Calculated properties

At the HSE06@PBE level, BaSrF2Cl2 (space group R-3m, No. 166) shows a calculated lowest direct bandgap of 6.037 eV.
At the optB88-vdW level, In2ScGaO6 (space group R3, No. 146) (-2.4% uniaxial deformation along [11-20], cell otherwise fixed) shows a calculated lowest direct bandgap of 2.368 eV.
According to r²SCAN, PbSc2B2S7 (space group R32, No. 155) has a calculated lowest direct bandgap of 2.546 eV.
At the LDA level, a 2D form of HfSnS4 shows a calculated lowest direct bandgap of 0.761 eV.
At the PBE level, a 2D form of SnZnSSe (uniaxially strained in-plane by +2%, normal to a shortest lattice vector) (remark: doubtful: it relaxed to a cell whose proportions differ from the given one's by over 8%) shows a calculated lowest direct bandgap of 1.367 eV.
At the HSE06 level, Sn2BiTaO6 (space group Pmm2, No. 25) (fixed Pb2BiTaO6 cell) shows a calculated lowest direct bandgap of 2.667 eV.
According to mBJ, Ba2ZrSnO6 (space group Fm-3m) (on the lattice of Ba2TiSnO6) has a calculated lowest direct bandgap of 5.826 eV. In the lab, unstrained BaZr0.5Sn0.5O3 (alloy, Pm-3m) shows a band gap of 4.2 eV (UV-vis diffuse reflectance at room temperature).
At the PBE level, Pb2SbVO6 (space group Amm2, No. 38) (biaxial ε∥ = +2.25%, (100) plane) shows a calculated lowest direct bandgap of 1.721 eV.
According to r2SCAN0, InAl2Sb3 (space group P1, No. 1) (+4.5% strain applied along the [001] axis) has a calculated lowest direct bandgap of 2.082 eV.
According to PW91, GaAlN2 (space group I41/amd) has a calculated lowest direct bandgap of 2.203 eV.
At the HSEsol level, BTiN2Cl (space group I-4m2, No. 119) shows a calculated lowest direct bandgap of 2.470 eV.
According to LDA, WMoSeTe3 (space group P3m1, No. 156) (biaxial ε∥ = -1.5%, (0001) plane) has a calculated lowest direct bandgap of 0.852 eV.
At the HSE06 level, luzonite-type In3GaAs4 (space group P-43m, No. 215) (biaxial ε∥ = -1.5%, (001) plane) shows a calculated lowest direct bandgap of 0.605 eV. As measured, unstrained In0.75Ga0.25As (alloy, F-43m) has a band gap of 0.57 eV (12 K, band-to-band photoluminescence peak).
According to PBEsol, vaterite calcium carbonate (Ama2 model) (under 5 GPa pressure) has a calculated lowest direct bandgap of 4.904 eV.
At the PBE level, In2Ga4ScAlSe12 (space group P1, No. 1) (biaxially strained by +1.5% in the (010) plane, cell otherwise fixed) shows a calculated lowest direct bandgap of 0.774 eV.
At the PBE0 level, Co4GeSi3 (space group R3, No. 146) (remark: doubtful: the step to a band edge, which was taken from another method's bands, may not hold here) shows a calculated lowest direct bandgap of 0.717 eV.
According to r2SCAN+D3(BJ), rutile tin dioxide (space group P42/mnm, No. 136) has a calculated lowest direct bandgap of 1.217 eV. In the lab, it shows a band gap of 3.6 eV (n-type).
According to HSE06@PBE, silicon disulfide (SiS2) (space group Ibam, No. 72) (under 8 GPa pressure) has a calculated lowest direct bandgap of 3.205 eV.
At the HSE06 level, In6P3As2Sb (space group P1, No. 1) shows a calculated lowest direct bandgap of 0.467 eV.
According to PBE, KLiO8I2 (space group R-3m, No. 166) (under 7.5 GPa pressure) has a calculated lowest direct bandgap of 1.139 eV.
According to HSE06@PBE, Cd2SnZnO4 (space group Pmm2, No. 25) (-1% strain applied along the [001] axis) has a calculated lowest direct bandgap of 2.370 eV.
At the PBE level, fluorite-type strontium fluoride (biaxial ε∥ = -0.5%, (110) plane) shows a calculated lowest direct bandgap of 6.898 eV.
According to HSE06, HfSnS2Se2 (space group P3m1, No. 156) (-2.25% uniaxial deformation along [11-20], cell otherwise fixed) has a calculated lowest direct bandgap of 2.047 eV.
At the HSE06@PBE level, cadmium diphosphide (CdP2) (space group I4122, No. 98) shows a calculated lowest direct bandgap of 2.240 eV. Experimentally, CdP2 (P43212) has a band gap of 2.02 eV (single crystal, 293 K).
At the r²SCAN level, KTaS3 (space group R3m) shows a calculated lowest direct bandgap of 1.997 eV.
At the HSE06@PBE level, Mo4S7Se (space group Cm) shows a calculated lowest direct bandgap of 1.946 eV.
At the LDA level, Pb2SiN2Cl2 (space group C2/m, No. 12) (under 6 GPa pressure) shows a calculated lowest direct bandgap of 2.118 eV.
According to PBEsol, GeSi3 (space group P2/m, No. 10) (remark: doubtful: the gap is so narrow that the bands may be crossed or inverted) has a calculated lowest direct bandgap of 0.312 eV.
According to AM05+U, Ni2AsBr (space group P-4m2, No. 115) has a calculated lowest direct bandgap of 0.254 eV.
At the HSE06@PBE level, Cd3F2Br4 (space group I4/mmm, No. 139) (under 4.5 GPa pressure) shows a calculated lowest direct bandgap of 3.170 eV.
At the HSE06@PBE level, wurtzite magnesium oxide (space group P63mc, No. 186) (+2.4% uniaxial deformation along [0001], cell otherwise fixed) shows a calculated lowest direct bandgap of 5.018 eV. As measured, unstrained MgO (Fm-3m) has a band gap of 7.8 eV (direct).
At the HSE06@PBE level, Na5LiS6 (space group Amm2) (-1.5% biaxial strain in the (001) plane) shows a calculated lowest direct bandgap of 2.746 eV.